{"compound": "infinite-layer NiLaO2", "system": "-2.4% (001) biaxial strain, out-of-plane dimension fixed", "method": "DFT-LDA", "magnetization M [μ_B/atom]": 0.00}
{"compound": "Al2MoFe3", "space_group": "P3m1, trigonal", "method": "DFT-LDA", "magnetization M [μ_B/atom]": 0.83}
{"compound": "antiperovskite Mn4N", "space_group": "Pm-3m", "system": "at 12 GPa", "method": "PBEsol+SOC", "remark": "doubtful", "magnetization M [μ_B/atom]": 0.15, "experiment": "Mn4N (fcc, Pm-3m) at ambient pressure: saturation moment per atom 0.228 μB"}
{"compound": "MnCd4Se2Te3", "space_group": "Imm2, orthorhombic", "method": "r2SCAN0", "remark": "not the ground state", "magnetization M [μ_B/atom]": 0.50}
{"compound": "Pt2MnMg", "space_group": "Pmmm, orthorhombic", "system": "at 3 gigapascals", "method": "DFT (PBEsol)", "magnetization M [μ_B/atom]": 0.00}
{"compound": "Ti2Cd", "space_group": "P63/mmc", "method": "r2SCAN meta-GGA", "magnetization M [μ_B/atom]": 0.71}
{"compound": "L12 Ni3Pd", "space_group": "Pm-3m", "method": "AM05+SOC", "magnetization M [μ_B/atom]": 0.60, "experiment": "Ni0.75Pd0.25 (alloy, Fm-3m): saturation moment per atom 0.59 μB"}
{"compound": "CuRu2Co", "space_group": "P4/mmm, tetragonal", "method": "optB86b-vdW", "magnetization M [μ_B/atom]": 0.16}
{"compound": "Fe6SnSi", "space_group": "P4/mmm", "method": "AM05", "magnetization M [μ_B/atom]": 1.38}
{"compound": "Ir5Mn", "space_group": "P2/m, monoclinic", "method": "revTPSS", "magnetization M [μ_B/atom]": 0.31}
{"compound": "Cu2SiO4", "space_group": "I-42d, tetragonal", "system": "+1.6% (001) biaxial strain, out-of-plane dimension fixed", "method": "r2SCAN+D4", "magnetization M [μ_B/atom]": 0.29}
{"compound": "MnCaBr6", "space_group": "C2, monoclinic", "method": "LDA+U", "magnetization M [μ_B/atom]": 0.38}
{"compound": "NiPt2Fe", "space_group": "P4/mmm, tetragonal", "method": "HSE06 hybrid DFT", "magnetization M [μ_B/atom]": 1.42}
{"compound": "Mn2C", "space_group": "Pnnm, orthorhombic", "method": "DFT (PBEsol)", "magnetization M [μ_B/atom]": 0.94}
{"compound": "NdScSi", "space_group": "I4/mmm", "method": "HSE06 hybrid DFT", "magnetization M [μ_B/atom]": 1.34}
{"compound": "FeScB2O6", "space_group": "R-3, rhombohedral", "method": "HSE06 hybrid DFT", "remark": "not the ground state", "magnetization M [μ_B/atom]": 0.50}
{"compound": "Y6Co4NiPd", "space_group": "I4/mmm", "system": "-2.4% uniaxial strain along [100]", "method": "HSE06 hybrid DFT", "magnetization M [μ_B/atom]": 0.19}
{"compound": "InZnMoF6", "space_group": "P312, trigonal", "method": "HISS", "magnetization M [μ_B/atom]": 0.33}
{"compound": "MnLa2O4", "space_group": "I4/mmm, tetragonal", "method": "PBEsol+SOC", "remark": "not the ground state", "magnetization M [μ_B/atom]": 0.59}
{"compound": "CaFeO2", "space_group": "P4/mmm", "method": "r2SCAN+rVV10", "magnetization M [μ_B/atom]": 0.88}
{"compound": "Co3Fe2Mn", "space_group": "P4/mmm, tetragonal", "system": "+2.4% biaxial strain parallel to (110)", "method": "HISS", "magnetization M [μ_B/atom]": 2.47}
{"compound": "AlCo2Ni", "space_group": "P4/mmm", "method": "r2SCAN-L", "magnetization M [μ_B/atom]": 0.74}
{"compound": "Al4Re3MnY2C2", "space_group": "Fmmm, orthorhombic", "system": "lattice fixed to that of Y2MnFe3Al4C2", "method": "AM05", "magnetization M [μ_B/atom]": 0.08}
{"compound": "Co3Al2", "space_group": "R-3m", "method": "HSE06 hybrid DFT", "magnetization M [μ_B/atom]": 1.00}